Computed values

DFT (PBE) gives rhombohedral PbAl$_{2}$ZrO$_{6}$ (space group R32) a density of 6.891 g/cm³, a mean distance to the nearest neighbour of 1.992 Å, a lattice constant a of 5.349 Å, a lattice constant c of 13.08 Å and a mean distance from the Pb site to its 3 nearest neighbours of 2.415 Å. DFT (PBEsol) predicts that CaTiB4C4 (space group P4/m) (-2% biaxial strain in the (001) plane) has a strain normal to the (001) plane of 0.317 %. DFT (PBE) gives rhombohedral Hf$_{2}$Zr$_{3}$O$_{10}$ (space group R$\bar{3}$m) (under an applied pressure of 2.5 GPa) a computed band gap of 3.40 eV. rev-vdW-DF2 predicts that trigonal WMo$_{3}$Se$_{6}$Te$_{2}$ (space group P3m1) (uniaxial strain ε = +1% along [1$\bar{1}$00]) has a volume of 21.8 Å³/atom. PBE+U predicts that monoclinic CaFeReO$_{6}$ (space group Pc) has a net magnetic moment of 0.00 μB/atom. DFT (PBE) predicts that trigonal CoNiAl (space group P3m1) has a density of states within about 0.2 eV of the Fermi level of 1.035 states/eV per atom, a mean Fermi velocity of 2.188 10⁵ m/s, a spin polarisation near the Fermi level of -39.92 %, a largest spin moment on one atom of 1.280 μB, a Drude plasma energy (mean over directions) of 4.455 eV and a Drude plasma energy (in the basal plane) of 4.480 eV. Experimentally, Pt (Fm-3m) has a density of 21.37 g/cm³ (298 K). DFT (r2SCAN) gives cubic platinum (space group Im$\bar{3}$m) a density of 20.87 g/cm³, a mean distance to the nearest neighbour of 2.722 Å, a lattice constant a of 3.143 Å and a shortest distance from Pt to another atom of 2.722 Å. DFT (LDA) predicts that cubic Ag2O (space group Pn-3m) (-0.8% biaxial strain in the (001) plane) has an energy relative to the unstrained cell of -0.023 meV/atom and a mean in-plane stress, positive in tension of 0.012 GPa. DFT (PBE) gives monoclinic Cd$_{4}$SSe$_{3}$ (space group Cm) a lattice constant a of 16.03 Å, a lattice constant b of 4.340 Å, a lattice constant c of 7.515 Å, a density of 5.167 g/cm³, a mean distance to the nearest neighbour of 2.630 Å and a β of the conventional cell of 118.0 °. DFT (PBEsol) predicts that tetragonal BaMnSb$_{2}$ (space group I4/mmm) has a formation energy of -0.52 eV/atom. Measurements on SrRuO3 (orthorhombic distorted perovskite (GdFeO3 type), Pnma) at ambient pressure find a saturation moment per atom of 0.28 μB (high-field magnetization). DFT (PBEsol) predicts that cubic SrRuO3 (space group Pm-3m) (at 2.5 GPa) (remark: doubtful) has a net magnetic moment of 0.28 μB/atom. Measurements on Si (Cmcm) find a band gap of 1.3 eV (Si24, orthorhombic, direct, approximate value). HSE03 gives open-framework Si (Si24) (space group Cmcm) a computed band gap of 0.92 eV. HSE06@PBE predicts that Mg3ZnCd2S3Se3 (space group Cm) (+1.5% uniaxial strain along [010]) has a computed band gap of 2.59 eV. DFT (PBE) gives tetragonal K$_{2}$ReF$_{4}$Cl$_{2}$ (space group P4/mmm) (under an applied pressure of 1.5 GPa) a lattice constant a of 4.232 Å, a lattice constant c of 10.19 Å, a density of 3.745 g/cm³, a mean distance to the nearest neighbour of 2.453 Å and a change in volume of -9.532 %. PET-MAD-S 1.6 (machine-learned potential) gives TlCuTiN2 (space group P-4m2) a formation energy of -0.41 eV/atom. DFT (r2SCAN) predicts that B2 AuMn (space group Pm$\bar{3}$m) (remark: not the ground state) has a volume of 16.6 Å³/atom.